crystal; symmetry; theory; result; observed
PaP₂O₆F₂; P3̄m1; HSE06; calculated direct band gap 3.60 eV; -
Rb3NaBe2H8; P-3m1; HSE06; "calculated direct band gap 5.83 eV; calculated Eg (with SOC) 5.47 eV"; -
CoSb₂O₃I₂; P1̄; HSE06; "calculated direct band gap 3.25 eV; calculated Eg (with SOC) 2.88 eV"; -
wolframite-type GaTaO4; P2/c; HSE06; "calculated direct band gap 5.38 eV; calculated Eg (with SOC) 5.17 eV; calculated direct gap Eg,dir with spin-orbit coupling included 5.37 eV"; band gap = 4.61 eV (powder, diffuse reflectance)
Sr3Ag2Br8; C2/m; HSE06; "calculated direct band gap 4.09 eV; calculated Eg (with SOC) 4.07 eV"; -
ZnGeN2; I-42d; HSE06; "calculated direct band gap 3.00 eV; calculated Eg (with SOC) 3.00 eV"; ZnGeN2 (Pna21): band gap = 3.2 eV, band gap = 3.4 eV (direct)
NiGaCrO₄; Imma; HSE06; calculated direct band gap 3.98 eV; -
CsLaBeSe₃; Cmcm; HSE06; "calculated direct band gap 3.19 eV; calculated Eg (with SOC) 2.98 eV"; -
RbKSiOSeS; P1̄; r²SCAN+rVV10; calculated direct band gap 3.72 eV; -
Rb₂KAsBr₆; Fm3̄m; HSE06; "calculated direct band gap 3.69 eV; calculated Eg (with SOC) 3.62 eV"; -
C₁₅H₂₀O₄; P2₁; r²SCAN+rVV10; calculated direct band gap 4.03 eV; -
C12H8O2; P21/c; HSE06; "calculated direct band gap 1.71 eV; calculated Eg (with SOC) 1.55 eV"; -
Li₂Cu₂US₄; C2/m; HSE06; calculated direct band gap 1.82 eV; -
MgInAlO₄; P4₁22; HSE06; "calculated direct band gap 4.55 eV; calculated Eg (with SOC) 4.55 eV"; -
CrSbSe; P2₁3; HSE06; "calculated direct band gap 1.39 eV; calculated Eg (with SOC) 0.91 eV"; -
MoO3; Pc; HSE06; "calculated direct band gap 3.75 eV; calculated Eg (with SOC) 3.61 eV"; "MoO3 (Pnma): band gap = 2.9 eV (direct); MoO3 (orthorhombic alpha-MoO3, Pnma): smallest direct gap = 3.2 eV (nanostructure, diffuse reflectance spectroscopy)"
BaMgBiF; P4/nmm; HSE06; "calculated direct band gap 1.50 eV; calculated Eg (with SOC) 0.89 eV; calculated direct gap Eg,dir with spin-orbit coupling included 0.89 eV"; band gap = 0.9 eV (LaOAgS-type (1111) tetragonal, powder, diffuse reflectance)
Rb₂CeTe₃O₁₂; R3̄m; HSE06; "calculated direct band gap 3.43 eV; calculated Eg (with SOC) 3.40 eV; calculated direct gap Eg,dir with spin-orbit coupling included 3.40 eV"; -
orthorhombic silicon monophosphide; -; HSE06; "calculated direct band gap 1.98 eV; calculated Eg (with SOC) 1.87 eV"; band gap = 1.71 eV
Fr₂TiS₃; Cmcm; HSE06; "calculated direct band gap 2.28 eV; calculated Eg (with SOC) 2.28 eV; calculated direct gap Eg,dir with spin-orbit coupling included 2.28 eV"; -
Ca₂Cr₃O₈; P1̄; HSE06; calculated direct band gap 2.12 eV; -
Na₃O(OH); Ima2; HSE06; "calculated direct band gap 2.80 eV; calculated Eg (with SOC) 2.75 eV"; -
yttrium oxide nitrate (YO(NO₃)); Pcca; r²SCAN+rVV10; calculated direct band gap 3.34 eV; -
phosphorus(III) oxide (P₂O₃); P2₁/c; HSE06; "calculated direct band gap 4.88 eV; calculated Eg (with SOC) 4.76 eV"; -
C₆H₁₈I₂N₂; P2₁/c; r²SCAN+rVV10; "calculated direct band gap 4.87 eV; calculated Eg (with SOC) 4.64 eV"; -
RbNa4Br5; C2/m; HSE06; "calculated direct band gap 5.35 eV; calculated Eg (with SOC) 5.17 eV; calculated direct gap Eg,dir with spin-orbit coupling included 5.17 eV"; -
Cs₂YP₂S₇; C2; HSE06; "calculated direct band gap 3.30 eV; calculated Eg (with SOC) 3.29 eV"; -
TlGaMo₂O₈; P3̄m1; HSE06; "calculated direct band gap 5.35 eV; calculated Eg (with SOC) 5.25 eV; calculated direct gap Eg,dir with spin-orbit coupling included 5.30 eV"; -
titanium pyroarsenate (TiAs₂O₇); P2₁/c; HSE06; "calculated direct band gap 4.80 eV; calculated Eg (with SOC) 4.77 eV"; -
Cs₂NaIrF₆; R3̄m; HSE06; "calculated direct band gap 4.75 eV; calculated Eg (with SOC) 4.42 eV; calculated direct gap Eg,dir with spin-orbit coupling included 4.42 eV"; -
C19H12ClN3O; P-1; r²SCAN+rVV10; calculated direct band gap 2.39 eV; -
Tl2ScIO8; Cmmm; HSE06; "calculated direct band gap 2.02 eV; calculated Eg (with SOC) 1.67 eV; calculated direct gap Eg,dir with spin-orbit coupling included 2.02 eV"; -